{"compound": "rhombohedral In3AlAs2Sb2", "space_group": "R3m, No. 160", "system": "Mg atom occupying an In lattice site (MgIn) (next to 4 Sb), 16.7% Mg doping", "method": "r2SCAN meta-GGA", "cell length a [Å]": 4.341, "c lattice constant [Å]": 44.11, "average distance from the dopant site to its 4 nearest neighbors [Å]": 2.809, "relative variation of the volume per atom [%]": -1.089}
{"compound": "Ba3LaSn2O9", "space_group": "P-3m1", "system": "neutral Ba vacancy (site 1 of 2), 30-atom cell, from the pure elements", "method": "r2SCAN+rVV10", "defect formation enthalpy ΔHf [eV]": 10.4}
{"compound": "rhombohedral Y8SiSe3S4", "space_group": "R-3m, No. 166", "system": "neutral S vacancy (VS) (site 1 of 2), 32-atom supercell, referenced to the pure elements", "method": "r2SCAN meta-GGA", "defect formation enthalpy ΔHf [eV]": 4.6}
{"compound": "monoclinic Mg2Au3Ag3Hg", "space_group": "Cm, No. 8", "method": "r2SCAN-L", "remark": "doubtful: it includes the strain energy of another functional's geometry", "ΔHf [eV per atom]": -0.2}
{"compound": "RhAl3", "space_group": "P63/mmc", "system": "(11-20) surface, 10.6 Å film", "method": "DFT (PBEsol)", "computed band gap [eV]": 0.0}
{"compound": "orthorhombic Y4IrTe3", "space_group": "Cmmm, No. 65", "system": "Sc atom occupying an Y lattice site (ScY) (next to 2 Ir and 4 Te), sublattice concentration 1/16", "method": "optB88-vdW", "remark": "doubtful: it includes the strain energy of another functional's geometry", "energy of substitution [eV]": 0.5}
{"compound": "trigonal CsKNa2Te2", "space_group": "P-3m1, No. 164", "method": "MS-PBEl", "computed band gap [eV]": 2.7}
{"compound": "orthorhombic Sr3PdP4", "space_group": "Immm, No. 71", "system": "(100) surface, 11.5 Å thick film", "method": "DFT (PBEsol)", "specific surface energy [J/m2]": 1.0}
{"compound": "TiSn2S2SeTe3", "space_group": "P1", "method": "r2SCAN+D3(BJ)", "average DOS within approximately ±0.4 eV of the Fermi level [states/eV per atom]": 0.407, "energy of mixing ΔE_mix (reference states: Ti3S2SeTe3 and Sn3S2SeTe3, both in space group R3) [meV/atom]": 30.95}
{"compound": "SrLaPt2As2", "space_group": "P-3m1", "system": "(11-20) surface, 4.3 Å film", "method": "r2SCAN meta-GGA", "average distance from each atom to its closest neighbor [Å]": 2.621, "vertical distance between the film's topmost and bottommost nuclei [Å]": 3.119, "separation of the closest pair of atoms [Å]": 2.441}
{"compound": "cubic Ga3FeN4", "space_group": "P-43m, No. 215", "method": "DFT (PBEsol)", "remark": "not the ground state", "bulk modulus K [GPa]": 183}
{"compound": "monoclinic CaTa2O6", "space_group": "C2/m, No. 12", "system": "(010) surface, 7.6 Å thick film", "method": "HSE06 hybrid DFT", "E_vac − E_VBM [eV]": 7.5}
{"compound": "tetragonal AgCr4MnSe8", "space_group": "I-4m2, No. 119", "system": "As atom occupying a Se lattice site (AsSe) (next to 3 Cr and 1 Mn), sublattice concentration 1/16", "method": "r2SCAN+rVV10", "average DOS within approximately ±0.4 eV of the Fermi level [states/eV per atom]": 0.264, "spin polarization around the Fermi energy [%]": 64.77, "total spin moment ms of the cell [μB]": 31.02, "max. atomic spin moment ms [μB]": 4.294}
{"compound": "Cr2PdTe6", "system": "neutral Te vacancy (VTe) in a sheet, 36-site supercell", "method": "HSE06 hybrid DFT", "remark": "doubtful: the moment doesn't fit the electron count, so bands are partly filled on this k-mesh", "computed E_LUMO − E_HOMO [eV]": 0.000, "total spin moment ms of the cell [μB]": 22.11, "max. atomic spin moment ms [μB]": 3.404}
{"compound": "tetragonal Ti3Fe2Ga", "space_group": "P4/mmm, No. 123", "system": "(110) surface, 6.2 Å thick film", "method": "rMS-RPBEl", "vacuum work function [eV]": 4.3}
{"compound": "tetragonal IrZn8", "space_group": "I4/mmm, No. 139", "system": "(100) surface, 16.3 Å thick film", "method": "r2SCAN meta-GGA", "vacuum work function [eV]": 4.1}
{"compound": "cubic TiRuIrAl", "space_group": "F-43m, No. 216", "method": "r2SCAN+SOC", "average electron effective mass [m₀]": 0.42}
{"compound": "rhombohedral Ga4Al3As7", "space_group": "R3, No. 146", "method": "HSE06 hybrid DFT", "computed largest gap near EF [eV]": 2.000, "computed E_LUMO − E_HOMO [eV]": 2.000}
{"compound": "Pu", "space_group": "Fddd", "system": "(010) surface, 9.7 Å film", "method": "HSE06 hybrid DFT", "remark": "doubtful: it includes the strain energy of another functional's geometry", "specific surface energy [J/m2]": 1.9}
{"compound": "orthorhombic Cs2AgAs", "space_group": "Cmcm, No. 63", "system": "neutral Cu interstitial defect (Cu_{i}), 32-atom supercell, referenced to the pure elements", "method": "PET-OMat-S (machine-learned potential)", "defect formation enthalpy ΔHf [eV]": 1.7}
{"compound": "rhombohedral Au6Zn8Ga", "space_group": "R-3, No. 148", "system": "(10-11) surface, 11.9 Å thick film", "method": "DFT-LDA", "remark": "doubtful: it includes the strain energy of another functional's geometry", "specific surface energy [J/m2]": 1.1}
{"compound": "tetragonal La2Ni3MnSi4", "space_group": "P-4m2, No. 115", "method": "HSE06 hybrid DFT", "average DOS within approximately ±0.4 eV of the Fermi level [states/eV per atom]": 0.377, "spin polarization around the Fermi energy [%]": -4.70, "max. atomic spin moment ms [μB]": 4.093}
{"compound": "monoclinic Cs2BaI4", "space_group": "C2/m, No. 12", "system": "(001) surface, 9.3 Å thick film", "method": "HSE12", "E_vac − E_VBM [eV]": 6.2}
{"compound": "tetragonal LaVO4", "system": "Cu atom occupying a vanadium lattice site (Cu_{V}), sublattice concentration 1/6", "method": "HSE06 hybrid DFT", "remark": "doubtful: two programs disagree under PBEsol", "computed largest gap near EF [eV]": 1.715, "total spin moment ms of the cell [μB]": 4, "experiment": "undoped LaVO4 (monoclinic monazite, P21/c): band gap = 3.5 eV (powder)"}
{"compound": "rhombohedral Y5Sc3Sb8", "space_group": "R-3m, No. 166", "system": "neutral Sc-on-Y antisite defect (ScY) (site 1 of 3), 32-site supercell", "method": "HSE06 hybrid DFT", "computed E_LUMO − E_HOMO [eV]": 0.000}
{"compound": "trigonal Ca3Pd2In3Ge", "space_group": "P31m, No. 157", "method": "HSE06 hybrid DFT", "average DOS within approximately ±0.4 eV of the Fermi level [states/eV per atom]": 0.326}
{"compound": "tetragonal Pt8In", "space_group": "I4/mmm, No. 139", "system": "(100) surface, 8.4 Å thick film", "method": "HSE06 hybrid DFT", "remark": "doubtful: it includes the strain energy of another functional's geometry", "specific surface energy [J/m2]": 2.1}
{"compound": "rhombohedral NaRhSe2", "space_group": "R-3m, No. 166", "method": "TM", "remark": "doubtful: it includes the strain energy of another functional's geometry", "ΔHf [eV per atom]": -0.7}
{"compound": "HfSnPtSe6", "system": "freestanding sheet", "method": "MS1", "E_vac − E_VBM [eV]": 5.9}
{"compound": "Li2SiF6", "space_group": "P321", "method": "HSE06 hybrid DFT", "cell volume per atom [Å³/atom]": 10}
{"compound": "CsKO", "space_group": "C2/m", "method": "r2SCAN meta-GGA", "remark": "doubtful: it relaxed to a cell whose proportions differ from the given one's by over 8%", "ΔHf [eV per atom]": -1.1}
{"compound": "monoclinic SbS2", "space_group": "C2/m, No. 12", "method": "HISS", "computed minimum direct band gap [eV]": 2.519}